Computed values

At the GGA-PBE level, hexagonal Ni2CrTiC2 (P-62m, #189) shows a ΔE_f of 0.0 eV/atom.

At the r²SCAN level, rhombohedral CdCs2Se2O6 (R-3m, #166) (remark: doubtful: it includes the strain energy of another functional's geometry) shows a ΔE_f of -1.4 eV/atom.

At the r²SCAN level, SeMoO6 (Cmmm) shows a ΔE_f of -1.1 eV/atom.

At the r²SCAN level, cubic K2TeBrF6 (Fm-3m, #225) shows a ΔE_f of -2.1 eV/atom.

According to optB88-vdW, L12 Pd3Ti (Pm-3m, #221) has a ΔE_f of -0.7 eV/atom. Measurements on Pd3Ti (P63/mmc) find a formation enthalpy of -260 kJ/mol (powder, direct synthesis calorimetry).

According to GGA-PBEsol, tetragonal Al3CuPt (I4mm, #107) has a ΔE_f of -0.4 eV/atom.

According to GGA-PBE, Cu5Sn3 (P-6m2) has a ΔE_f of 0.1 eV/atom.

At the GGA-PBE level, tetragonal Mn2GdGe2 (I4/mmm, #139) shows a ΔE_f of -0.5 eV/atom.

According to PET-OMat-S+D3(BJ) (machine-learned potential), GaAl6P7 (I-4m2) has a ΔE_f of -0.6 eV/atom.

At the PET-MAD-S 1.6 (machine-learned potential) level, orthorhombic PdTiSi2 (Pmn2_1, #31) shows a ΔE_f of -0.5 eV/atom.

According to GGA-PBE, trigonal Al2NP (P3m1, #156) has a ΔE_f of -0.7 eV/atom.

According to revTPSS, monoclinic NiPd3GeSi3 (Pm, #6) (remark: doubtful: it includes the strain energy of another functional's geometry) has a ΔE_f of -0.5 eV/atom.

At the GGA-PBE level, monoclinic Ti2WNbO8 (Cm, #8) (remark: doubtful: it includes the strain energy of another functional's geometry) shows a ΔE_f of -2.7 eV/atom.

According to LAK, tetragonal RuTiSr2O6 (I4/m, #87) (remark: doubtful: it includes the strain energy of another functional's geometry) has a ΔE_f of -2.8 eV/atom.

According to r²SCAN, monoclinic MgSnSi2O6 (C2/c, #15) has a ΔE_f of -2.7 eV/atom.

At the r²SCAN level, CsCl-type SiRu (Pm-3m, #221) shows a ΔE_f of -0.7 eV/atom. As measured, SiRu (phase not stated) has a formation enthalpy of -84.5 kJ/mol (298 K).

According to GGA-PBEsol, tetragonal AlLi3N2 (I4_1/amd, #141) has a ΔE_f of -0.5 eV/atom. Experimentally, AlLi3N2 (Ia-3) has a formation enthalpy of -568 kJ/mol, or -0.981 eV/atom (298 K, calorimetry).

According to r²SCAN, Ba2TiPbO6 (Amm2) has a ΔE_f of -2.6 eV/atom.

According to optB88-vdW, ScAl4BN6 (P3m1) (remark: doubtful: it includes the strain energy of another functional's geometry) has a ΔE_f of -1.5 eV/atom.

At the MACE-MPA-0 (machine-learned potential) level, monoclinic PtTaS4 (P2/m, #10) (remark: doubtful: it includes the strain energy of another functional's geometry) shows a ΔE_f of -0.6 eV/atom.

According to SevenNet-l3i5 (machine-learned potential), InAgO (P4/mmm) has a ΔE_f of -0.2 eV/atom.

At the PET-MAD-S 1.6 (machine-learned potential) level, trigonal AgKF2 (P-3m1, #164) shows a ΔE_f of -2.0 eV/atom.

At the GGA-PBE level, wurtzite ZnSe (P6_3mc, #186) shows a ΔE_f of -0.7 eV/atom. In the lab, ZnSe (stilleite, F-43m) shows a formation enthalpy of -39.1 kcal/mol (298 K).

According to MACE-MPA-0+D3(BJ) (machine-learned potential), tetragonal CaK2H2Br2 (P4/mmm, #123) has a ΔE_f of -1.3 eV/atom.

According to MACE-MPA-0+D3(BJ) (machine-learned potential), BaSnHf2O6 (Amm2) has a ΔE_f of -3.2 eV/atom.

According to GGA-PBE, tetragonal ZrHfGe2O8 (I-4, #82) has a ΔE_f of -2.6 eV/atom.

According to revPBE, tetragonal Al2NiNb (I-4m2, #119) has a ΔE_f of -0.3 eV/atom.

According to GGA-PBEsol, cubic MoNiBa2Se6 (Fm-3m, #225) has a ΔE_f of -0.8 eV/atom.

According to r²SCAN, orthorhombic In4P3As (Pmm2, #25) has a ΔE_f of -0.4 eV/atom.

According to PW91, tetragonal AuMgNa4 (I422, #97) (remark: doubtful: it includes the strain energy of another functional's geometry) has a ΔE_f of -0.1 eV/atom.

According to AM05, Au2In (P63/mmc) (remark: doubtful: it includes the strain energy of another functional's geometry) has a ΔE_f of -0.1 eV/atom.

According to PBE+D3(BJ), rhombohedral LaAlO3 (R-3c) has a ΔE_f of -3.5 eV/atom. As measured, it has a formation enthalpy of -3588 kJ/mol for La2Al2O6 (298 K).